Computed values

crystal; space group; system; functional; remark; result; experiment
Na2CuO2; Immm; double counting: following, kelvin: 600; PBEsol+DMFT at 600 K, paramagnetic; -; "paramagnet's largest lasting local moment along one axis by DMFT 0.8 μB; largest instantaneous local moment along one axis by DMFT 0.94 μB"; -
Mo₃Te₃S; R-3; -; a Pourbaix diagram (r²SCAN+D4, with tabulated energies of ions and oxides); -; "share of its atoms other than O and H that dissolve or leave as gas at pH 0 and 0 V 57 %; volume of the solids with oxygen that it turns into at pH 0 and 0 V, over its own 0.0"; -
RbMn₂AlO₆; P-31c; -; HSE06 hybrid DFT; -; computed least direct gap 4.21 eV; -
K₂Ba₂W₃O₁₂; P1; -; r2SCAN meta-GGA; -; "density 4.64 g/cm³; cohesive energy 5.99 eV/atom"; -
BaPb₂Bi; R-3m; -; r2SCAN meta-GGA; -; magnetic moment 0.00 μB per atom; -
powellite (calcium molybdate); -; -; r²SCAN+U; -; "density 4.27 g/cm³; energy above competing phases -185 meV/atom"; density = 4.255 g/cm³ (tetragonal, X-ray density)
KNa₂MnF₆; P-1; -; r²SCAN+U; -; "density 3.12 g/cm³; energy above competing phases 13 meV/atom"; -
AgPaSe₃; Cmcm; temperature: 300, doping: 20; r2SCAN meta-GGA; -; computed band gap with spin-orbit coupling, negative for an overlap 0.03 eV; -
Sr₄Ca₂Cd₃; I4/mcm; -; r2SCAN meta-GGA; -; formation energy -0.23 eV per atom; -
Gd2MnOs3; P63/mmc; -; r2SCAN meta-GGA; -; formation energy -0.26 eV per atom; -
SrMg2Br6; P-31m; -; HSE06+D3; -; volume 29.0 Å³ per atom; -
LaMn7O12; Im-3; -; PBEsol+DMFT at 600 K, paramagnetic; -; "largest instantaneous local moment along one axis by DMFT 4.03 μB; paramagnet's largest lasting local moment along one axis by DMFT 4.0 μB; paramagnet's gap by DMFT 0.0 eV"; -
ZrGe₂ (zirconium digermanide); Cmcm; -; r2SCAN meta-GGA; -; magnetic moment 0.00 μB per atom; -
LiNi₃Si; R3m; -; DFT-LDA; -; volume 10.0 Å³ per atom; -
Cs₂MnF₅; P4/mmm; -; r²SCAN+U; -; "density 3.97 g/cm³; energy above competing phases -29 meV/atom"; -
EuB₂O₃F₂; P6₃cm; -; r2SCAN meta-GGA; -; volume 9.9 Å³ per atom; -
NiPd2O3; P4/mmm; -; r²SCAN+U; -; "largest atomic moment 1.67 μB; magnetisation 0.00 T; size of the spin polarisation at Fermi level 0.0 %; lead of parallel spins over the best other order -61 meV per magnetic atom"; -
Ba₃Ca₃SnBi₂; P-62m; -; r²SCAN+rVV10; -; formation energy -0.93 eV per atom; -
Sc2Mn3Fe; Cmcm; -; r2SCAN meta-GGA; the magnetic order is undecided; magnetic moment 0.58 μB per atom; -
K₃BiCo₂W₂O₁₂; P4₂/nnm; -; r²SCAN+U; -; "largest atomic moment 2.97 μB; magnetisation 0.00 T"; -
Ba2CaGa2Al2; Immm; -; r2SCAN meta-GGA; -; volume 31.4 Å³ per atom; -
HT-TiPtGe; Pnma; -; r2SCAN meta-GGA; -; bulk modulus 187 GPa; -
γ-InSe; R3m; -; r²SCAN+rVV10; -; magnetic moment 0.00 μB per atom; -
BaSiO3; Pnma; -; DFT (PBE); -; magnetic moment 0.00 μB per atom; -
Cs₂KScF₆; Fm-3m; -; r2SCAN meta-GGA; -; volume 19.3 Å³ per atom; -
Nb₃Re₂RuGe₃; Ima2; -; r2SCAN meta-GGA; -; magnetic moment 0.00 μB per atom; -
CrB₃O₆; Ibam; -; DFT (PBE); -; formation energy -2.26 eV per atom; -
Fe₆Si₂P; P-62m; -; r2SCAN meta-GGA; -; "largest atomic moment 2.46 μB; magnetisation 1.38 T; size of the spin polarisation at Fermi level 63 %"; -
CaHgO₂; R-3m; -; r2SCAN meta-GGA; -; electronic permittivity by r2SCAN 3.91; -
Co₂Pd₅Sn; P4/mmm; -; DFT (PBE); -; magnetic moment 0.00 μB per atom; -
NbSeBr₃; C2/c; -; r²SCAN+rVV10; -; formation energy -0.98 eV per atom; -
AgScTe2; R-3m; -; HSEsol; -; "computed least direct gap 1.65 eV; density 6.53 g/cm³; energy above competing phases 66 meV/atom"; -